First-principles data

## ordered CdS0.25Se0.75 (Pmm2, orthorhombic)
DFT-r2SCAN results
remark: doubtful: it includes the strain energy of another functional's geometry
enthalpy of formation: -0.54 eV/atom

## Sr2NbTiO6 (P4/mmm)
DFT-r2SCAN results
electronic DOS in a window of about ±0.2 eV centered on the Fermi energy: 0.195 states/eV per atom

## tungsten telluride (WTe2), free-standing 2D crystal
SCAN results
frequency of the lowest Γ-point optical mode (negative values denote imaginary frequencies): 122.3 cm-1

## CsGeCl3 (R3m)
PET-OMAD-S (machine-learned potential) results
cell volume per atom: 29.8 Å³ per atom

## WNbCSi (R3m, rhombohedral)
DFT-PBEsol results
cell volume per atom: 13.4 Å³ per atom

## hafnium niobium nitride (HfNbN2) (P-6m2, hexagonal)
DFT-PBEsol results
electronic DOS in a window of about ±0.2 eV centered on the Fermi energy: 0.342 states/eV per atom
average Fermi velocity: 4.639 10⁵ m/s

## indium gallium selenide (In2GaSe3) (P-3m1, trigonal)
PET-OMAD-S (machine-learned potential) results
bulk modulus B_0: 49 GPa

## L12 Ni3Fe (Pm-3m, cubic)
PET-OMat-S (machine-learned potential) results
G_Hill: 95.16 GPa
Hill-averaged Young's modulus: 238.5 GPa
c11: 237.9 GPa
c12: 122.8 GPa
c44: 133.3 GPa
expt.: C11 246 GPa (298 K), C12 153.8 GPa (rectangular parallelepiped resonance), C44 123 GPa (rectangular parallelepiped resonance)

## CrPdOSe (Pm, monoclinic), uniaxial [001] strain of +0.8%
WC results
net magnetic moment μ: 0.00 Bohr magnetons per atom

## CdSiCS (P3m1), -1.5% uniaxial strain along [0001]
DFT-r2SCAN results
direction-averaged hole mass m_h (harmonic mean): 0.512 m₀

## KLaBiTaO6 (P4mm, tetragonal)
DFT-PBEsol results
enthalpy of formation: -2.49 eV/atom

## PbGeMoO6 (P312, trigonal)
DFT-PBE results
Θ_D (elastic): 332.9 K

## B2 CoFe (Pm-3m)
DFT-PBEsol results
electronic DOS in a window of about ±0.2 eV centered on the Fermi energy: 0.723 states/eV per atom
average Fermi velocity: 3.848 10⁵ m/s
DOS spin polarization near E_F: -56.16 %
largest on-site spin moment: 2.740 μB
expt.: ordered moment 3.05 μB (ordered CsCl type, for Fe, approximate)

## Sr2TiNbSe6 (P-3m1)
DFT (LDA) results
enthalpy of formation: -1.32 eV/atom

## YGaSc2B2N6 (C2, monoclinic), external pressure of 2 GPa
DFT-PBE results
mass density: 3.952 g/cm³
mean nearest-neighbor separation: 1.709 Å
mean bond length between the B site and its 6 nearest neighbours: 2.228 Å

## BiSb3Te6, free-standing 2D crystal, under an in-plane biaxial strain of +2%
HSEsol results
calculated band-gap energy: 0.85 eV

## W2MoTaS8 (P-6m2)
DFT (LDA) results
remark: doubtful: it includes the strain energy of another functional's geometry
enthalpy of formation: -1.14 eV/atom

## Zn4S3Se (P3m1), +2% biaxial strain in the (0001) plane, other dimensions held
DFT-PBE results
m_e*: 0.14 m₀

## In2TeSe (P4/mmm)
DFT-r2SCAN results
cell volume per atom: 26.2 Å³ per atom

## 2H ε-GaSe
PBE+D3(BJ) results
c33: 34.49 GPa
c44: 10.61 GPa
expt.: C33 34 GPa (295 K, ultrasound), C44 12.5 GPa (ε, neutron scattering)

## Ag2CuSn intermetallic (Pm, monoclinic), uniaxial [010] strain of +2.4%
PET-MAD-S 1.6 (machine-learned potential) results
cell volume per atom: 17.4 Å³ per atom

## BiAsPI (P3m1, trigonal), external pressure of 2 GPa
PBEsol+D3 results
electronic DOS in a window of about ±0.4 eV centered on the Fermi energy: 0.357 states/eV per atom

## CrMnO3F2 (Cmcm, orthorhombic)
PBE+U results
cell volume per atom: 13.3 Å³ per atom

## nickel zinc gallium antimonide (Ni3Zn3GaSb) (Amm2, orthorhombic)
PET-OMat-S (machine-learned potential) results
cell volume per atom: 14.1 Å³ per atom

## silver lead oxide (Ag2PbO2) (C2/c, monoclinic)
DFT-r2SCAN results
cell volume per atom: 17.7 Å³ per atom
expt.: volume 17.30 Å³/atom (diffraction)

## CuZr intermetallic (Pm-3m, cubic), uniaxial [110] strain of -0.8%
EAM (force field) results
energy relative to the unstrained structure: 0.568 meV per atom
uniaxial stress (tension positive): -1.356 GPa

## cadmium zinc mercury telluride (Cd4ZnHgTe6) (Pm, monoclinic), uniaxial [010] strain of +2.25%
DFT-r2SCAN results
cell volume per atom: 34.4 Å³ per atom

## ordered In0.75Al0.25N (Pm, monoclinic), (001)-plane biaxial strain: +3%, cell clamped out of plane
PET-OMAD-S (machine-learned potential) results
energy relative to the unstrained structure: 24.66 meV per atom
half-trace of the in-plane stress tensor (compression negative): 8.755 GPa

## ordered W0.5Mo0.5S1.75Se0.25 (Cm, monoclinic)
GFN1-xTB (tight binding) results
remark: doubtful
direction-averaged hole mass m_h (harmonic mean): 1.438 m₀

## Co4GeSi3 (R3), +1% biaxial strain in the (0001) plane
DFT-PBEsol results
strain perpendicular to the (0001) plane: -0.751 %

## sodium gold oxide (NaAuO2) (C2/m, monoclinic)
DFT-PBE results
remark: doubtful
mean nearest-neighbor separation: 2.136 Å
b: 3.052 Å
mean bond length between the Au site and its 4 nearest neighbours: 2.035 Å

## zirconium chloride (ZrCl) (R-3m, rhombohedral)
r2SCAN+rVV10 results
cell volume per atom: 22.6 Å³ per atom
expt.: volume 22.37 Å³/atom (diffraction)